DFT results

DFT-PBE run on CdMgHg2STe3 (No. 6) finished: a-axis length = 6.387 Å, b lattice parameter = 4.573 Å, unit-cell parameter c = 9.122 Å, volumetric mass density = 5.938 g/cm^3, average nearest-neighbor distance ⟨dNN⟩ = 2.698 Å
DFT-r2SCAN run on Zn4SnSiO8 (No. 216) finished: a-axis length = 8.426 Å, volumetric mass density = 5.955 g/cm^3, average nearest-neighbor distance ⟨dNN⟩ = 1.880 Å
DFT-PBEsol run on CaSrHf2O6 (No. 123), at 10 GPa finished: a-axis length = 4.008 Å, unit-cell parameter c = 8.014 Å, volumetric mass density = 7.492 g/cm^3, average nearest-neighbor distance ⟨dNN⟩ = 2.164 Å, shortest Hf–X distance (X in the first shell) = 1.988 Å, longest Hf–X distance (X = first-shell neighbor) = 2.019 Å
DFT (LDA) run on InGaN2 (P3m1), P3m1 order with 50% unlike pairs finished: a-axis length = 3.324 Å, unit-cell parameter c = 10.92 Å, volumetric mass density = 6.755 g/cm^3, average nearest-neighbor distance ⟨dNN⟩ = 1.976 Å
DFT-PBEsol run on ordered FeSe0.5Te0.5 (No. 187), +1.5% uniaxial strain along [1-100] finished: a-axis length = 3.918 Å, unit-cell parameter c = 4.923 Å, volumetric mass density = 8.159 g/cm^3, average nearest-neighbor distance ⟨dNN⟩ = 2.453 Å, shortest Te–X distance (X in the first shell) = 2.589 Å, longest Te–X distance (X = first-shell neighbor) = 2.600 Å
DFT-PBE run on Ga2B3N3As2 (Cm), at 4 GPa finished: a-axis length = 9.956 Å, b lattice parameter = 3.191 Å, unit-cell parameter c = 7.695 Å, volumetric mass density = 5.491 g/cm^3, average nearest-neighbor distance ⟨dNN⟩ = 1.739 Å, shortest B–X distance (X in the first shell) = 1.508 Å
DFT-PBEsol run on In2MnSnTe4 (No. 121), +1.6% biaxial strain in the (001) plane finished: a-axis length = 8.407 Å, unit-cell parameter c = 6.727 Å, volumetric mass density = 6.383 g/cm^3, average nearest-neighbor distance ⟨dNN⟩ = 2.884 Å, shortest Mn–X distance (X in the first shell) = 2.707 Å, longest Mn–X distance (X = first-shell neighbor) = 2.707 Å
DFT-PBE run on norsethite BaMgC2O6 (No. 167), at 16 GPa finished: a-axis length = 4.943 Å, unit-cell parameter c = 30.20 Å, volumetric mass density = 4.391 g/cm^3, average nearest-neighbor distance ⟨dNN⟩ = 1.496 Å, shortest O–X distance (X in the first shell) = 1.281 Å, longest O–X distance (X = first-shell neighbor) = 1.281 Å; vs lab value: BaMgC2O6 (R-3c) at ambient pressure: a = 5.021, c = 33.581 Å (single crystal, 293 K, single-crystal X-ray diffraction); BaMgC2O6 (norsethite) at ambient pressure: density = 3.84 g/cm³